Computed values

Crystal  Space group  System  Theory  Bulk elastic modulus [GPa]  expt.
rhombohedral MoS2  R-3m  cell parameters taken from NbS2  HSE06+D3(BJ)  36  unstrained MoS2 (P63/mmc): bulk modulus 53.4 GPa (powder, energy-dispersive synchrotron XRD in a diamond anvil cell)
Cs5CoSO2  P4/mmm  -  GGA-PBEsol  22  -
monoclinic Ti5WC2  Pm  -  PET-OMat-S (machine-learned potential)  145  -
monoclinic AgAlPbS4  C2  -  PET-OMAD-S (machine-learned potential)  26  -
rhombohedral CdBe2S2Se  R3m  -  r²SCAN  73  -
rhombohedral Ag3NO3Se  R3c  -  r²SCAN  55  -
orthorhombic BeZn3TeS3  Amm2  -  PET-OMAD-S+D3(BJ) (machine-learned potential)  76  -
monoclinic Cd3SbI3  Pm  -  BLYP  12  -
Li2NbVS4  P-6m2  -  r²SCAN  85  -
tetragonal Sc2CdGa2  P4/mbm  -  r²SCAN  81  -
cubic MgScRhPt  F-43m  -  GGA-PBEsol  145  -
tetragonal Hf2RhPd3  P4mm  -  PET-MAD-S 1.6 (machine-learned potential)  162  -
hexagonal CdScAu  P-62m  -  PET-OMat-S (machine-learned potential)  88  -
cubic LiPtSn  F-43m  -  r²SCAN  89  -
La6Al2O  Fm-3m  -  r²SCAN  41  -
YAl2Ga6  P6/mmm  -  SevenNet-0 (machine-learned potential)  61  -
CoPt4Cu3  P3m1  -  EAM (force field)  186  -
rhombohedral CsSrCaO6Br  R3  -  SevenNet-l3i5 (machine-learned potential)  58  -
Ba2N6BrF  Pm  -  PET-MAD-S 1.6 (machine-learned potential)  36  -
hexagonal Ti2S  P63/mmc  cell parameters taken from Ti2Se  PET-MAD-S 1.6 (machine-learned potential)  103  -
Ba8LaYSe10  P4  -  MACE-MPA-0 (machine-learned potential)  39  -
VP  I41md  -  GAM  204  -
InAlS3  P63/mmc  -  GGA-PBEsol  85  -
NiPtAgCuAl4  Pmm2  -  SevenNet-l3i5 (machine-learned potential)  115  -
CsLi2Cl3  P-4m2  on the lattice of CsLi2Br3  GGA-PBEsol  10  -
tetragonal SrPdTe  I41md  -  PET-OMat-S (machine-learned potential)  50  -
orthorhombic Ti2W2CoAl7  Imm2  -  EAM (force field)  104  -
tetragonal Au2WS4  I-42m  -  r2SCAN+rVV10  33  -
tetragonal BaPtPb3  I4mm  -  HSE  54  -
tetragonal La2Y2Ge2O  I4/mmm  -  SevenNet-0 (machine-learned potential)  75  -
tetragonal YHfGe  P4/nmm  -  r²SCAN  92  -
tetragonal CuGaBr4  I-4  -  GGA-PBEsol  9  -